Calculated properties

PET-OMAD-S (machine-learned potential) run on Hg4Mg3Se2Te5 in R3m finished: volume per atom = 32.2 A^3/atom
optB88-vdW run on monoclinic SnTaZrTe₆ in Cm finished: electronic DOS in a window of about ±0.2 eV centered on the Fermi energy = 0.384 states/eV per atom
MACE-MPA-0 (machine-learned potential) run on antifluorite K2ReCl6 in Fm-3m, +1.5% uniaxial strain along [001] (remark: not the ground state) finished: volume per atom = 29.3 A^3/atom; vs expt.: unstrained K2ReCl6 (Fm-3m): volume = 26.64 Å³/atom (diffraction)
WC run on tetragonal NiFe₃ in P4/mmm (remark: doubtful) finished: Fermi velocity averaged over the Fermi surface = 2.204 10⁵ m/s
r²SCAN run on trigonal Hg₂MgTe₃ in P-3m1 finished: formation energy = -0.31 eV per atom
HSE run on rhombohedral BeK₄AsP in R3m (remark: doubtful) finished: harmonic mean of the directional hole effective masses = 2.445 m_e
mBEEF run on cubic Zn₄FeHf in F-43m finished: formation energy = -0.04 eV per atom
revTPSS run on orthorhombic Al₃InAs₃P in Amm2 finished: volume per atom = 23.6 A^3/atom
rVV10 run on monoclinic CI₃F₃Si in C2/m finished: a-axis length = 12.59 Å, unit-cell parameter b = 10.37 Å, length of lattice vector c = 6.926 Å, ρ_calc = 3.567 g/cc, mean distance to the closest neighbouring atom = 1.851 Å, ∠(a, c) of the conventional cell = 100.3 deg
MS0 run on Hf4CO in I41md finished: volume per atom = 15.5 A^3/atom
PBEsol+DMFT run on Co2Ag2Ir3 in Cm, -0.8% biaxial strain in the (001) plane finished: largest lasting magnetic moment of any d shell in the paramagnetic regime = 0.953 Bohr magnetons, largest equal-time local magnetic moment of any d shell = 1.671 Bohr magnetons, quasiparticle mass renormalization = 1.781
r²SCAN run on orthorhombic PbV₃C in Cmcm, at 8 gigapascals finished: longest C bond length in the first coordination shell = 2.004 Å, relative change in volume ΔV/V0 = -5.177 %